First-principles data

formula  symmetry  case  theory  result  experiment
Al2TaAsO8  Cmmm  -  HSE06 hybrid DFT  theoretical electronic band gap 3.0 eV  -
Sr2AuAs  R3m  -  r2SCAN meta-GGA  volume per atom 33 Å3/atom  -
ordered Mg0.5Zn0.5O  P-4m2  [001] axis strained uniaxially by -1%  PBEsol on HSE06 bands+SOC  isotropic average of the electron mobility at room temperature 217.8 cm2/V·s; μe along the stress axis at room temperature 213.7 cm2/V·s; electron mobility μe at room temperature averaged over directions normal to the stress axis 219.9 cm2/V·s  -
B5N4P  I-4  +2.4% uniaxial strain along [001]  PET-OMat-S (machine-learned potential)  direction-averaged lattice contribution to the thermal conductivity at room temperature 151.0 W m⁻¹ K⁻¹; κL (⊥ c, 300 K) 150.5 W m⁻¹ K⁻¹; κL along the c axis at room temperature 152.0 W m⁻¹ K⁻¹; direction-averaged lattice contribution to the thermal conductivity at room temperature with every element isotopically pure 171.2 W m⁻¹ K⁻¹  -
LaZnPO  R-3m  [11-20] axis strained uniaxially by -3%  HSE06 hybrid DFT  theoretical minimum vertical band gap 1.947 eV; ΔE vs. the undeformed cell 8.081 meV/atom; uniaxial stress (tension positive) -4.681 GPa  unstrained LaZnPO (P4/nmm): band gap 1.5 eV (approximate)
alpha-V2O5  Pmmn  +3% uniaxial strain along [010]  DFT (PBEsol)  volume per atom 13 Å3/atom  unstrained V2O5 (Pmmn): volume 12.80 Å³/atom (292 K, diffraction)
Na2ThAs2  P-3m1  +2.4% (11-20) biaxial strain, out-of-plane dimension fixed  r2SCAN+SOC  theoretical electronic band gap 1.5 eV  -
Be5Hf  P6/mmm  -  PET-OMAD-S (machine-learned potential)  elastic tensor component C44 149.5 GPa; ν_VRH 0.160; polycrystalline P-wave velocity 6.452 km s⁻¹; polycrystalline shear wave velocity 4.105 km s⁻¹; Debye temperature from elastic constants 622.5 K  -
Mg2Cd3SSe4  Imm2  -  vdW-DF2  electron effective mass m* 0.11 mₑ  -
CoNi3Cu2Sn2  Fmmm  -  DFT (PBEsol)  formation energy -0.1 eV atom⁻¹  -
B2Al4P5As  P3m1  -  DFT (PBEsol)  minimum optical phonon frequency ω_min at the Γ point (imaginary modes negative) 55.41 1/cm  -
Sc2InAl2N5  C2/m  biaxially strained by -1% in the (001) plane  r2SCAN meta-GGA  static εr 37  -